At the r²SCAN level, B19 TiPd shows a density of states within about 0.2 eV of the Fermi energy of 1.031 states/eV per atom and a Fermi velocity averaged over the Fermi surface of 3.209 10⁵ m/s.
At the PET-OMat-S (machine-learned potential) level, MgZn2HgTe4 in Pm shows a ΔEf of -0.48 eV per atom.
At the SevenNet-l3i5 (machine-learned potential) level, BaScHg2Al2 in P-3m1, No. 164 shows a ΔEf of -0.36 eV per atom.
According to r²SCAN, CaNi2P4 in I4/mmm, No. 139 has a ΔEf of -0.69 eV per atom.
At the GGA-PBEsol level, CsSnFBr2 in P21/m, No. 11 (remark: doubtful: two programs disagree under PBEsol) shows a minimum optical phonon frequency ω_min at the Γ point (imaginary modes negative) of 31.86 cm⁻¹.
According to HSE, KLa2FeO6 in R-3, No. 148 has a ΔEf of -2.30 eV per atom.
At the HSE12 level, In2Al2N3As in Cmm2, No. 35 shows a computed band-gap energy of 0.18 eV.
According to HSE, wurtzite CdSe in P63mc (-2% biaxial strain in the (10-10) plane) has an average volume per atom of 28.5 Å3/atom. Experiment gives unstrained CdSe (P63mc) a volume of 28.05 Å³/atom (diffraction).
At the r²SCAN level, Cd3PCl3 in Pm, No. 6 shows a minimum optical phonon frequency ω_min at the Γ point (imaginary modes negative) of 31.59 cm⁻¹, an average electronic part of the relative permittivity of 3.969 and a n∞ (orientational average) of 1.992.
At the MACE-MPA-0 (machine-learned potential) level, CsCuC2 in P4/mmm, No. 123 (fixed RbCuC2 cell) shows a minimum optical phonon frequency ω_min at the Γ point (imaginary modes negative) of -51.42 cm⁻¹.
At the PBEsol0 level, BaSrCu4O4 in I-4m2, No. 119 shows a computed band-gap energy of 3.64 eV.
According to rVV10, MgSnO2 in I4mm, No. 107 (biaxial ε∥ = +1%, (100) plane) has an average volume per atom of 17.7 Å3/atom.
At the MS-B86bl level, Ca2BN2I in R-3m, No. 166 shows a ΔEf of -1.24 eV per atom.
According to SevenNet-l3i5 (machine-learned potential), SrAg5Ga in I-4m2 has an average volume per atom of 20.6 Å3/atom.
According to GGA-PBEsol, Ta2NbN3 in Cm, No. 8 has an average volume per atom of 10.6 Å3/atom.
At the LDA level, CaSnN2 in I-42d, No. 122 shows a ΔEf of -0.73 eV per atom.
According to vdW-DF-C09, Ba2ScVO6 in Fm-3m, No. 225 (remark: doubtful: it includes the strain energy of another functional's geometry) has a ΔEf of -3.35 eV per atom.
At the MS-B86bl level, NbFeNiGa in I-4m2, No. 119 shows a density of states within about 0.4 eV of the Fermi energy of 0.369 states/eV per atom, a spin polarization ratio near the Fermi energy of 30.46 % and a max. atomic spin moment ms of 1.370 μ_B.
According to HSEsol, Zr2Mo2CN in P2/m, No. 10 has an average volume per atom of 13.8 Å3/atom.
According to HSE, Nb2WCN2 in Pm, No. 6 has an average volume per atom of 10.6 Å3/atom.
According to r²SCAN, NiAl4Ga in P4/mmm, No. 123 (fixed NiAl4Si cell) has a density of states within about 0.2 eV of the Fermi energy of 0.218 states/eV per atom.
According to GGA-PBEsol, Li2RuGa3 in R-3m, No. 166 has an average volume per atom of 15.9 Å3/atom.
According to r²SCAN, RuN2 in Pnnm (at 6 GPa) has a density of states within about 0.2 eV of the Fermi energy of 0.329 states/eV per atom.
According to r2SCAN+D3(BJ)-ATM+SOC, HfPdCuIn in F-43m, No. 216 has an average volume per atom of 16.7 Å3/atom.